Simulation summary

wurtzite InN (P63mc)
functional: PBEsol0
theoretical smallest direct gap: 0.973 eV
measured: band gap 0.7 eV (approximate)

HfSnS$_{4}$ (P2/m, No. 10), biaxially strained by -1.5% in the (100) plane
functional: HSE06
theoretical smallest direct gap: 1.636 eV

Cs$_{2}$NaScBr$_{6}$ (Fm$\bar{3}$m, No. 225), at the lattice parameters of Cs$_{2}$NaScI$_{6}$
functional: HSE06
theoretical smallest direct gap: 4.636 eV

GeSi$_{2}$ (P$\bar{3}$m1, No. 164), biaxially strained by +2% in the (0001) plane
functional: AM05
theoretical smallest direct gap: 0.783 eV

Mg$_{3}$Zn$_{2}$S$_{5}$ (I4/mmm, No. 139)
functional: r²SCANh
theoretical smallest direct gap: 2.549 eV

KLiTaNbO$_{6}$ (R3, No. 146)
functional: PW91
theoretical smallest direct gap: 2.457 eV

GeHf$_{3}$O$_{8}$ (C2, No. 5)
functional: HSE06
theoretical smallest direct gap: 5.977 eV

Mg3Al2N4 (C2/c), -1.5% uniaxial strain along [001]
functional: PBE0
theoretical smallest direct gap: 4.676 eV

Mo4S5Se3 (Cm), -2.4% biaxial strain in the (100) plane
functional: HSE06@PBE
theoretical smallest direct gap: 1.642 eV

orthorhombic GeS
functional: rev-vdW-DF2
theoretical smallest direct gap: 1.145 eV
measured: smallest direct gap 1.59 eV (single crystal, 295 K, photoreflectance)

zinc-blende CdTe (F-43m), +1.2% uniaxial strain along [001]
functional: WC
theoretical smallest direct gap: 0.617 eV
measured: unstrained CdTe (F-43m): band gap 1.5 eV (bulk)

ZrPtSe$_{4}$ (P2/m, No. 10), at a pressure of 2 GPa
functional: r²SCAN+D3(BJ)
theoretical smallest direct gap: 0.602 eV

AgLiTa$_{2}$O$_{6}$ (R3, No. 146)
functional: HSE06@PBE
theoretical smallest direct gap: 4.326 eV

SnSi$_{3}$CGe$_{3}$ (Cm, No. 8), biaxially strained by -0.75% in the (001) plane
functional: HSE06@PBE
theoretical smallest direct gap: 0.542 eV

PbCdSeTe (R3m, No. 160), at a pressure of 2 GPa
functional: HSE06
theoretical smallest direct gap: 1.273 eV

CsRbHfF$_{6}$ (P3m1, No. 156), +3% axial strain in the [11$\bar{2}$0] direction
functional: HSE06@PBE
theoretical smallest direct gap: 9.146 eV